Task: estimate the DFT-r2SCAN result for a Ti3P-type Nb3Si(1 3 0) slab.
Answer: work function 3.89 eV

Q: What does DFT-r2SCAN give for AgZn2InTe4 in I-4 (temperature: 300)?
A: The lattice thermal conductivity along the most conductive direction at 300 K (BTE, r2SCAN) is 3.88 W/mK, the average LTC at 300 K excluding isotope scattering, from r2SCAN Boltzmann transport calculations is 3.83 W/mK, the 4ph scattering rate Γ_4ph normalised by the total rate for heat-carrying modes at 300 K (BTE with r2SCAN force constants) is 20.7 %, the thermal-conductivity-weighted median phonon mean free path at 300 K from r2SCAN BTE calculations is 142.7 nm, the r2SCAN-BTE κl ∥ a at 300 K is 3.88 W/mK and the component of the lattice thermal conductivity tensor along b at 300 K (DFT-r2SCAN, BTE) is 3.88 W/mK.

Task: estimate the AMSET (on r²SCAN's bands) result for La3BiS6 in R-3 (wavelength: 405, thickness: 500, diameter: 20, bias: 1.2, gap: HSE06, bands: semilocal, shift: 0.39) (remark: with an input set by hand).
Answer: electron mobility in the photodiode 8.0 cm2/V·s and mobility μp of holes in the photodiode material 6.5 cm2/V·s

Task: estimate the DFT-r2SCAN result for As1 Cu3 S2 Se2 in #31 (remark: without scattering by electrons).
Answer: r2SCAN-BTE κl ∥ a at 300 K 2.84 W/mK, component of the lattice thermal conductivity tensor along b at 300 K (DFT-r2SCAN, BTE) 2.31 W/mK, lattice thermal conductivity along [001] at 300 K obtained by solving the BTE with r2SCAN force constants 2.80 W/mK, average LTC at 300 K excluding isotope scattering, from r2SCAN Boltzmann transport calculations 2.66 W/mK and lattice thermal conductivity along the most conductive direction at 300 K (BTE, r2SCAN) 2.84 W/mK

Q: What does r²SCAN+rVV10 give for Ca2 Cl2 Te1 in #164?
A: The B0 is 41 GPa.

Measurements on CuGaTe2 (I-42d) find a band gap of 1.23 eV (chalcopyrite).
Q: What does DFT-HSE06 give for chalcopyrite CuGaTe2?
A: The calculated direct band gap is 1.32 eV.

Task: estimate the DFT-HSE06 result for Ge1 Li1 Sb1 Te3 in #156.
Answer: calculated band gap 1.08 eV

Q: What does DFT-r2SCAN give for Cl6 Fe2 Tl1 in #15?
A: The E_form is -1.12 eV/atom.

Task: estimate the DFT-r2SCAN result for Sr3Ir(CN)3 in P63/m.
Answer: lattice thermal conductivity along the most conductive direction at 300 K (BTE, r2SCAN) 3.20 W/mK

Q: What does DFT-HSE06 give for Hg1 P1 in #166?
A: The calculated direct band gap is 0.94 eV.

Q: What does DFT-r2SCAN give for B3 Co1 Cr1 in #63?
A: The largest atom-resolved magnetic moment is 1.68 Bohr magnetons, the saturation magnetisation μ_0M_s is 0.00 T, the magnitude of the spin polarization at the Fermi level is 0.00 % and the magnetic energy difference ΔE = E_other − EFM (lowest-energy other order) is -34 meV per magnetic atom.

Q: What does DFT-PBEsol give for Al2 Ca1 O7 Sb2 in #148 (temperature: 300)?
A: The PBEsol phonon thermal conductivity in the c direction at 300 K from the Boltzmann transport equation is 2.57 W/mK.

Q: What does DFT-r2SCAN give for Hf4ON in P21/c?
A: The atomic volume is 15.3 Å^3/atom.

Task: estimate the DFT-r2SCAN result for Ca2 O4 Zr1 in #91.
Answer: B0 119 GPa

Task: estimate the Boltzmann equation in the hybrid HSE06 result for NiO in Fm-3m.
Answer: HSE06 BTE fraction of phonon thermal conductivity arising from intermode tunneling at 300 K 0.38 % and mean relative phonon linewidth at 300 K (BTE, HSE06) 1.52 %

Q: What does DFT (LDA) give for a Fe1 Ge2 Nd1(0 1 0) slab in #11 (without spin polarization)?
A: The work function is 4.19 eV.

Task: estimate the DFT-r2SCAN result for As1 C1 Ti2 in #194.
Answer: bulk resistivity at room temperature 40.0 uOhm cm

As measured, In2 Li3 (R-3m) has a formation enthalpy of -130.5 kJ/mol (298 K, solution calorimetry in liquid tin).
Task: estimate the optB86b-vdW result for In2 Li3 in #166.
Answer: E_form -0.31 eV/atom

Q: What does DFT-r2SCAN give for B2 Mo1 Nb2 in #127?
A: The shear modulus μ is 197 GPa and the elastic modulus (E) is 477 GPa.

Task: estimate the DFT (LDA) result for Bi3 Ir1 in #62.
Answer: crystallographic density Dx 12.93 g/cm^3 and density of states at the Fermi level 0.52 per eV per atom

Task: estimate the DFT-r2SCAN result for Ge1 Mg1 Na2 Te4 in #121.
Answer: calculated band gap 0.57 eV

Q: What does r²SCAN+rVV10 give for Cs2 Pt1 S2 in #71?
A: The shear modulus μ is 19 GPa and the elastic modulus (E) is 49 GPa.

Q: What does G₀W₀@r²SCAN (with r²SCAN's spin-orbit coupling added) give for Ba5Sb2O2 in P4/mmm?
A: The calculated minimum direct band gap (G0W0+SOC) is 1.11 eV and the calculated ΔEg (direct minus fundamental, SOC-corrected G0W0) is 0.00 eV.

Task: estimate the LDA against the same mixture relaxed again result for Co5 Ge3 La1 in #63 (compare: mixture).
Answer: LDA decomposition energy (compound minus competing-phase mixture) 24 meV per atom